First-principles data

Compound  Symmetry  System  Functional  Remark  Result  lab value
Y2TiFe3Ge4  C222, orthorhombic  -  r²SCAN  doubtful: it includes the strain energy of another functional's geometry  ΔE_f -0.53 eV atom⁻¹  -
Ta3Ag  Pm-3n, cubic  -  vdW-DF-cx  -  N(E) within ~0.2 eV of E_F 1.430 states/eV per atom  -
LiSeAsO  Cm, monoclinic  -  optPBE-vdW  without LO-TO splitting  top zone-centre optical mode 745 cm^-1  -
Y5P4Sb  R-3m, rhombohedral  -  r²SCAN  -  lattice parameter a 4.060 angstrom; c lattice constant 50.73 angstrom; calculated density 4.749 g/cm³; avg. NN distance r_NN 2.855 angstrom; shortest Y nearest-neighbour distance 2.816 angstrom; largest Y–ligand distance in the first coordination shell 3.079 angstrom  -
MgTaCo4Ga2  P4/mmm, tetragonal  under uniaxial strain of +2.25% in the [110] direction  GGA-PBEsol  -  N(E) within ~0.2 eV of E_F 0.717 states/eV per atom; spin polarisation of the electronic states near the Fermi level 13.90 %; largest on-site spin moment 0.166 μ_B; E_strain 1.509 meV per atom; longitudinal stress in uniaxial tension (+) or compression (−) 0.897 GPa  -
ZrNbMo2Cr4C4  I4mm  at 5 GPa  HISS  -  theoretical bandgap energy 0.00 eV  -
W4Mo3  R-3m, rhombohedral  ε_biax = +2.4% in the (0001) plane  GGA-PBEsol  -  N(E) within ~0.2 eV of E_F 0.518 states/eV per atom; E_strain 27.64 meV per atom; mean in-plane normal stress in the tension-positive convention 11.57 GPa  -
In2AlN2As  P3m1, trigonal  ε_biax = -1% in the (0001) plane  GGA-PBEsol  -  cell volume per atom 17.1 Å³ per atom  -
ZrV3S5Te3  P3m1, trigonal  -  r²SCAN+D3(BJ)  -  N(E) within ~0.4 eV of E_F 0.408 states/eV per atom; spin polarisation of the electronic states near the Fermi level 26.08 %; largest on-site spin moment 1.258 μ_B  -
BaZrPbO5  C2/c, monoclinic  -  MACE-MPA-0 (machine-learned potential)  -  lowest optical-branch frequency at the BZ center (negative for an imaginary mode) 41.97 cm^-1  -
Sr4Al6O12Te  I-43m  -  HSE  -  lattice parameter a 9.397 angstrom; calculated density 3.330 g/cm³; avg. NN distance r_NN 1.947 angstrom  -
Ti4Fe2IrRh  P4/mmm, tetragonal  -  r²SCAN  doubtful: it includes the strain energy of another functional's geometry  ΔE_f -0.58 eV atom⁻¹  -
Cd5HgO6  C2/m, monoclinic  -  LAK  -  reflectance (589 nm) 20.41 %; RI at 589 nm 2.572; extinction coefficient k at 589 nm 0.407; RI at 193 nm 1.905; extinction coefficient k at 193 nm 0.963  -
Mg4FeSTe4  I-4, tetragonal  -  r²SCAN  -  ΔE_f -0.91 eV atom⁻¹  -
Pb3Hg5S7Se  P3m1, trigonal  -  B3LYP  doubtful  theoretical bandgap energy 0.93 eV  -
BaCdPF  P4/nmm, tetragonal  -  r²SCAN  -  lowest optical-branch frequency at the BZ center (negative for an imaginary mode) 57.24 cm^-1  -
MgPb4SSe4  I4/m  +1% biaxial strain in the (001) plane  GGA-PBEsol  -  cell volume per atom 26.8 Å³ per atom  -
Rb2LaYO4  P2/m  -  HSE  -  theoretical bandgap energy 4.63 eV  -
C3H5AuClN  P21/m  at 8 GPa  HSE06+D3  -  theoretical bandgap energy 3.60 eV  -
HfTa4MoSi4  P4/m, tetragonal  -  DFT-LDA  -  N(E) within ~0.2 eV of E_F 0.604 states/eV per atom  -
BaIn2O4  P21/m  -1.6% biaxial strain in the (100) plane  r²SCAN  -  harmonic average of the effective mass of holes over crystal directions 1.309 m_e; E_strain 5.910 meV per atom; mean in-plane normal stress in the tension-positive convention -3.581 GPa  -
V2GaC MAX phase  -  -  v2-sregTM  -  N(E) within ~0.2 eV of E_F 0.573 states/eV per atom  -
tungsten diselenide  P-6m2, hexagonal  ε_biax = -1.5% in the (0001) plane  rev-vdW-DF2  doubtful  harmonic average of the effective mass of holes over crystal directions 0.626 m_e  WSe2 (2H (Bernal-stacked) bilayer, P63/mmc): hole mass = 0.38 m_e (few layers, 2 layers, scanning SET compressibility)
MgVF5  C2/c, monoclinic  -  Hartree-Fock  -  net spin moment 0.29 μ_B/atom  -